{"formula": "ScGaO3", "sg": "Pcca, #54", "xc": "r²SCAN", "lowest optical phonon at the zone centre (negative if imaginary) [cm⁻¹]": 91.20, "mean electronic relative permittivity": 4.028, "long-wavelength refractive index (mean over directions)": 2.007}
{"formula": "Cu2InGaTe2Se2", "sg": "Fmm2, #42", "xc": "SevenNet-l3i5 (machine-learned potential)", "lowest optical phonon at the zone centre (negative if imaginary) [cm⁻¹]": 51.28}
{"formula": "YScAg4", "sg": "C2/m, #12", "case": "+1.5% (010) biaxial strain, out-of-plane dimension fixed", "xc": "r²SCAN", "lowest optical phonon at the zone centre (negative if imaginary) [cm⁻¹]": 72.10}
{"formula": "Sr2MgSb2", "sg": "Cmc2_1, #36", "xc": "PET-OMat-S (machine-learned potential)", "lowest optical phonon at the zone centre (negative if imaginary) [cm⁻¹]": 58.14, "mean lattice thermal conductivity at 300 K [W/(m K)]": 1.623, "mean lattice thermal conductivity at 300 K with a single isotope of each element [W/(m K)]": 1.634}
{"formula": "Ta2NbCN2", "sg": "Pm, #6", "case": "under +1.5% shear between [100] and [010]", "xc": "r²SCAN", "lowest optical phonon at the zone centre (negative if imaginary) [cm⁻¹]": 132.2}
{"formula": "LaAlSn", "sg": "P-6m2, #187", "xc": "HSE", "lowest optical phonon at the zone centre (negative if imaginary) [cm⁻¹]": -63.49}
{"formula": "MgPd2Cd3", "sg": "P6/mmm, #191", "xc": "HSEsol", "lowest optical phonon at the zone centre (negative if imaginary) [cm⁻¹]": -44.37}
{"formula": "RuAl2", "sg": "Fddd", "case": "+1% biaxial strain in the (100) plane, other dimensions held", "xc": "rev-vdW-DF2", "lowest optical phonon at the zone centre (negative if imaginary) [cm⁻¹]": 124.6}
{"formula": "MgZnTl2F6", "sg": "Fm-3m, #225", "xc": "PET-MAD-S 1.6 (machine-learned potential)", "lowest optical phonon at the zone centre (negative if imaginary) [cm⁻¹]": 64.56}
{"formula": "In2TiAlSb2P2", "sg": "P1, #1", "xc": "PET-OMat-S (machine-learned potential)", "lowest optical phonon at the zone centre (negative if imaginary) [cm⁻¹]": 51.33}
{"formula": "MgYAu2Zn2", "sg": "P-3m1, #164", "xc": "GGA-PBEsol", "lowest optical phonon at the zone centre (negative if imaginary) [cm⁻¹]": 64.54, "resistivity from phonons at 300 K (in the basal plane) [μΩ cm]": 18.92, "electron-phonon coupling constant λ": 0.593, "electrons' mean free path at 300 K [nm]": 5.560}
{"formula": "L12 Ni3Ge", "sg": "Pm-3m", "case": "-0.8% uniaxial strain along [111]", "xc": "GGA-PBEsol", "lowest optical phonon at the zone centre (negative if imaginary) [cm⁻¹]": 171.2}
{"formula": "Y2Cl3I3", "sg": "P-6, #174", "xc": "PET-MAD-S 1.6 (machine-learned potential)", "remark": "doubtful: it relaxed to a cell whose proportions differ from the given one's by over 8%", "lowest optical phonon at the zone centre (negative if imaginary) [cm⁻¹]": 38.35}
{"formula": "CuTl3P2Te2", "sg": "P-4m2, #115", "xc": "r²SCAN", "lowest optical phonon at the zone centre (negative if imaginary) [cm⁻¹]": 31.86, "mean lattice thermal conductivity at 300 K [W/(m K)]": 5.990, "lattice thermal conductivity across the c axis at 300 K [W/(m K)]": 6.681, "lattice thermal conductivity along the c axis at 300 K [W/(m K)]": 4.606, "mean lattice thermal conductivity at 300 K with a single isotope of each element [W/(m K)]": 6.037}
{"formula": "K2Li2PtO4", "sg": "C2/m, #12", "case": "under uniaxial strain of -0.5% in the [001] direction", "xc": "GGA-PBEsol", "lowest optical phonon at the zone centre (negative if imaginary) [cm⁻¹]": 85.23}
{"formula": "Ta4CoSi", "sg": "I422, #97", "measured": "Ta4CoSi (P4/mcc): electron–phonon coupling constant = 0.51 (polycrystal, by McMillan's formula, inverted McMillan equation from Tc and calorimetric Debye temperature)", "xc": "GGA-PBEsol", "lowest optical phonon at the zone centre (negative if imaginary) [cm⁻¹]": 90.68, "resistivity from phonons at 300 K (in the basal plane) [μΩ cm]": 70.37, "resistivity from phonons at 300 K (along c) [μΩ cm]": 71.54, "electron-phonon coupling constant λ": 0.589, "electrons' mean free path at 300 K [nm]": 2.142}
{"formula": "PdPtSn2S8", "sg": "P-1, #2", "xc": "rVV10", "lowest optical phonon at the zone centre (negative if imaginary) [cm⁻¹]": 70.12}
{"formula": "Na2PbSnCl6", "sg": "R3, #146", "case": "under uniaxial strain of -1% in the [0001] direction", "xc": "GGA-PBEsol", "lowest optical phonon at the zone centre (negative if imaginary) [cm⁻¹]": 52.99, "mean electronic relative permittivity": 3.774, "long-wavelength refractive index (mean over directions)": 1.943, "birefringence (extraordinary less ordinary index)": -0.007}
{"formula": "RhPtAs", "sg": "F-43m, #216", "xc": "AM05", "lowest optical phonon at the zone centre (negative if imaginary) [cm⁻¹]": 165.7}
{"formula": "CrZnSn2O6", "sg": "R3, #146", "xc": "GGA-PBEsol", "lowest optical phonon at the zone centre (negative if imaginary) [cm⁻¹]": 94.37}
{"formula": "BiSbO3", "sg": "Pna2_1, #33", "case": "under uniaxial strain of -1.5% in the [100] direction", "xc": "r²SCAN", "lowest optical phonon at the zone centre (negative if imaginary) [cm⁻¹]": 33.67, "mean electronic relative permittivity": 4.937, "long-wavelength refractive index (mean over directions)": 2.222}
{"formula": "MgSc2Pt2", "sg": "Immm, #71", "xc": "GGA-PBEsol", "lowest optical phonon at the zone centre (negative if imaginary) [cm⁻¹]": 96.50, "electron-phonon coupling constant λ": 0.469, "electrons' mean free path at 300 K [nm]": 4.177}
{"formula": "Mg4BiAsN6", "sg": "Cm, #8", "case": "using the Mg4BiSbN6 cell parameters", "xc": "r²SCAN", "lowest optical phonon at the zone centre (negative if imaginary) [cm⁻¹]": 134.1, "mean electronic relative permittivity": 5.649, "long-wavelength refractive index (mean over directions)": 2.377}
{"formula": "HfZr2S4Se2", "sg": "P-3m1, #164", "xc": "HSE06+D3(BJ)", "lowest optical phonon at the zone centre (negative if imaginary) [cm⁻¹]": 25.93}
{"formula": "BaAg2SiS3Se", "sg": "P1", "xc": "HSE", "remark": "doubtful", "lowest optical phonon at the zone centre (negative if imaginary) [cm⁻¹]": 21.71}
{"formula": "BaMgAg2Zn", "sg": "Imm2", "xc": "PET-MAD-S 1.6 (machine-learned potential)", "lowest optical phonon at the zone centre (negative if imaginary) [cm⁻¹]": 68.14}
{"formula": "B4NAs2Sb", "sg": "I-42m, #121", "case": "P = 0.5 GPa", "xc": "r²SCAN", "lowest optical phonon at the zone centre (negative if imaginary) [cm⁻¹]": 193.2}
{"formula": "YAu2Si2", "sg": "I4/mmm, #139", "xc": "GGA-PBEsol", "lowest optical phonon at the zone centre (negative if imaginary) [cm⁻¹]": 52.16}
{"formula": "Al2PAs", "sg": "P3m1", "case": "+2.4% biaxial strain in the (0001) plane", "xc": "GFN1-xTB (tight binding)", "lowest optical phonon at the zone centre (negative if imaginary) [cm⁻¹]": 70.89}
{"formula": "Y3GaAlN5", "sg": "R3m, #160", "case": "using the In3GaAlN5 cell parameters", "xc": "r²SCAN", "lowest optical phonon at the zone centre (negative if imaginary) [cm⁻¹]": -56.28}
{"formula": "GdScO2", "sg": "R-3m, #166", "case": "P = 4 GPa", "xc": "GGA-PBEsol", "lowest optical phonon at the zone centre (negative if imaginary) [cm⁻¹]": 129.3}
{"formula": "AlZn3", "sg": "R-3m", "xc": "vdW-DF-cx", "remark": "doubtful: the cells may differ in a second way, such as a distortion that only some of them made, so their differences needn't come from the stated change", "lowest optical phonon at the zone centre (negative if imaginary) [cm⁻¹]": 101.1}